Simulation summary

monoclinic LiAsBr<sub>4</sub> (C2/m, monoclinic) / vdW-DF-cx / reciprocal of the direction-averaged inverse hole effective mass: 0.951 m_0
rhombohedral Cs<sub>4</sub>HfZrI<sub>12</sub> (R-3m, rhombohedral) / WC (remark: doubtful: it includes the strain energy of another functional's geometry) / ΔH<sub>f</sub>: -1.7 eV/atom
rhombohedral Ag<sub>2</sub>TaNbO<sub>6</sub> (R3, rhombohedral), (0001) biaxial strain, ε<sub>∥</sub> = +2%, ε<sub>⊥</sub> = 0 / DFT-PBEsol / electron effective mass m*: 0.81 m_0
Au5HCl4 (I4/mmm) / r2SCAN+D3(BJ) / unit-cell parameter a: 10.88 angstrom / lattice parameter c: 3.990 angstrom / density: 7.927 g cm⁻³ / mean nearest-neighbor separation: 2.188 angstrom / d<sub>min</sub>(Cl–first shell): 2.439 angstrom / maximum distance from Cl to its first-shell neighbors: 2.439 angstrom
trigonal Hg<sub>3</sub>Zn<sub>5</sub>S<sub>8</sub> (P3m1, trigonal) / PW91 (remark: doubtful: it includes the strain energy of another functional's geometry) / ΔH<sub>f</sub>: -0.6 eV/atom
rhombohedral CdSnO<sub>3</sub> (R3m, rhombohedral) / DFT (r2SCAN) / ΔH<sub>f</sub>: -1.4 eV/atom
orthorhombic ZrTiTa<sub>2</sub>Si<sub>2</sub> (Amm2, orthorhombic), pressurized to 3 GPa / DFT (LDA) / average volume per atom: 16 A^3/atom
orthorhombic NbMoRuCo (Pmmm, orthorhombic), ε<sub>biax</sub> = +0.5% in the (100) plane / PET-OMat-S (machine-learned potential) / average volume per atom: 15 A^3/atom
tetragonal In<sub>3</sub>Ga<sub>2</sub>P<sub>5</sub> (I-4m2, tetragonal), ε_[100] = +1.2%, uniaxial / HSE03 / theoretical E<sub>g</sub>^dir: 1.308 eV
Al4PAs2Sb (Pm), -2.25% biaxial strain in the (010) plane, other dimensions held / GFN1-xTB (tight binding) (remark: without LO-TO splitting) / top zone-centre optical mode: 461 cm^-1
Bi2TaSbO8 (Pmmm) / DFT-PBEsol (remark: doubtful: it includes the strain energy of another functional's geometry) / energy relative to the Immm ordering: -17.87 meV per atom
B2 CuPd (Pm-3m), -1% biaxial strain in the (001) plane / SevenNet-0 (machine-learned potential) / average volume per atom: 14 A^3/atom; vs observed: unstrained CuPd (Pm-3m): volume 13.34 Å³/atom (diffraction)